Simulation summary

Q: What does hybrid DFT (HSE06) give for CsYCdBr6 (space group P312)?
A: The volume per atom is 42 A^3/atom.

Task: estimate the DFT-PBEsol result for LaBiO4 (space group C2/c).
Answer: volume per atom 15 A^3/atom

Q: What does DFT-PBEsol give for K2IrCl2Br4 (space group C2/m)?
A: The volume per atom is 28 A^3/atom.

Q: What does DFT-PBEsol give for TiTaRu2Al4 (space group P4mm)?
A: The volume per atom is 16 A^3/atom.

In experiments on Rb2Pt3S4 (Fmmm), the volume is 25.59 Å³/atom (diffraction).
Task: estimate the SevenNet-0 (machine-learned potential) result for Rb2Pt3S4 (space group Fmmm).
Answer: volume per atom 27 A^3/atom

Task: estimate the PET-OMat-S (machine-learned potential) result for Ta3Mo (space group Pmma).
Answer: volume per atom 18 A^3/atom

Task: estimate the MACE-MPA-0 (machine-learned potential) result for Co2Ni3PtCu8 (space group C2).
Answer: volume per atom 12 A^3/atom

Q: What does PET-MAD-S 1.6 (machine-learned potential) give for Zr4Ti4Zn4Ga3Si (space group I222)?
A: The volume per atom is 17 A^3/atom.